Simulation summary

monoclinic ordered In<sub>0.25</sub>Ga<sub>0.25</sub>Al<sub>0.5</sub>Sb in Pm, ε_[001] = -1.5%, uniaxial | PET-OMAD-S (machine-learned potential) | energy relative to the unstrained cell 1.486 meV/atom | uniaxial stress, positive in tension -1.052 GPa
monoclinic YInAl<sub>2</sub>N<sub>4</sub> in Cm, at the lattice parameters of YInGa<sub>2</sub>N<sub>4</sub> | vdW-DF2 (remark: doubtful) | hole mass (harmonic mean over directions) 0.564 m_e
monoclinic ordered Ta<sub>0.5</sub>Nb<sub>0.5</sub>W in C2/c | PET-OMAD-S (machine-learned potential) | shear modulus (Hill average) 66.55 GPa | Young's modulus (Hill average) 181.7 GPa | highest zone-centre vibration of the computed cell 256.9 cm⁻¹ | energy relative to the C2/m order with 44% unlike pairs 0.122 meV/atom
trigonal ordered W<sub>0.25</sub>Mo<sub>0.75</sub>S<sub>1.75</sub>Se<sub>0.25</sub> in P3m1, (0001) plane strained biaxially by +1% | GGA-PBEsol | mean electron mass 0.65 electron masses
elpasolite Cs<sub>2</sub>AgSbCl<sub>6</sub>, (001) plane strained biaxially by -1.5% | GGA-PBE | energy relative to the unstrained cell 2.333 meV/atom | mean in-plane stress, positive in tension -0.814 GPa
monoclinic ordered PtGe<sub>0.5</sub>Si<sub>0.5</sub> in P2<sub>1</sub>/m | r²SCAN (remark: doubtful: it includes the strain energy of another functional's geometry) | energy of formation -0.6 eV per atom
orthorhombic Eu<sub>2</sub>Ru<sub>3</sub>Ga<sub>5</sub> in Ibam | PBE+U | volume 19 Å³ per atom
ordered WSe<sub>1.5</sub>Te<sub>0.5</sub>, ultrathin sheet, -1% equibiaxial in-plane strain | Stillinger-Weber (force field) | energy relative to the unstrained cell 2.891 meV/atom | mean in-plane stress, positive in tension -1.456 N/m
MoS2, sheet | PET-OMAD-S (machine-learned potential) | lowest optical phonon at the zone centre (negative if imaginary) 265.6 cm⁻¹
Cu2ScAlO4 in C2/m, -1% uniaxial strain along [010] | PET-OMat-S+D3(BJ) (machine-learned potential) | volume 11 Å³ per atom
trigonal PbHgI<sub>4</sub> in P3m1 | PET-OMat-S+D3(BJ) (machine-learned potential) | volume 39 Å³ per atom
CuPt-ordered GaP<sub>0.5</sub>As<sub>0.5</sub> in R3m, ε_[11-20] = +1%, uniaxial | GGA-PBE | energy relative to the unstrained cell 0.731 meV/atom | uniaxial stress, positive in tension 1.139 GPa
delafossite CuYO<sub>2</sub> in R-3m | GGA-PBE | mean electron mass 0.69 electron masses
rhombohedral HfC in R3m, (11-20) plane strained biaxially by -2.4% | GGA-PBEsol | calculated band gap 0.5 eV
trigonal ordered Hg<sub>0.25</sub>Zn<sub>0.75</sub>S<sub>0.5</sub>Te<sub>0.5</sub> in P3m1, -1.5% (0001) biaxial strain, out-of-plane dimension fixed | Stillinger-Weber (force field) | energy relative to the unstrained cell 8.428 meV/atom | mean in-plane stress, positive in tension -3.771 GPa
rhombohedral Li<sub>2</sub>NbBiO<sub>6</sub> in R3, (0001) plane strained biaxially by -1.5% | GGA-PBE (remark: doubtful) | hole mass (harmonic mean over directions) 2.044 m_e
trigonal S in P3<sub>1</sub>21 | GW (G0W0@LDA) | calculated smallest direct gap 4.264 eV
orthorhombic ordered Sn<sub>0.5</sub>Ge<sub>0.5</sub>S<sub>1.5</sub>Se<sub>0.5</sub> in Ima2, (001) plane strained biaxially by +3% | GGA-PBE | volume 25 Å³ per atom
cubic ordered Ge<sub>2.5</sub>Si<sub>0.5</sub>N<sub>4</sub> in F-43m | GGA-PBE (remark: without LO-TO splitting) | top optical phonon 826 cm⁻¹
monoclinic Ga<sub>5</sub>Sb<sub>4</sub>Bi in Cm | GGA-PBEsol | energy of formation -0.1 eV per atom
SrCd2PAs in P4mm | r²SCAN (remark: doubtful) | hole mass (harmonic mean over directions) 0.466 m_e
CaTiO3 in P4mm | PBE0 | calculated smallest direct gap 5.142 eV [measured: CaTiO3 (orthorhombic perovskite, Pnma): smallest direct gap = 3.5 eV (Gamma-Gamma, approximate)]
trigonal ordered ZnCl<sub>1.5</sub>Br<sub>0.5</sub> in P3m1 | PET-OMat-S+D3(BJ) (machine-learned potential) | lowest optical phonon at the zone centre (negative if imaginary) 24.69 cm⁻¹
γ-LiBO<sub>2</sub>, ε_[001] = -1%, uniaxial | PBE+D3(BJ) | calculated band gap 7.4 eV [measured: unstrained LiBO2 (P21/c): optical gap = 7.56 eV (vacuum-UV transmission cutoff)]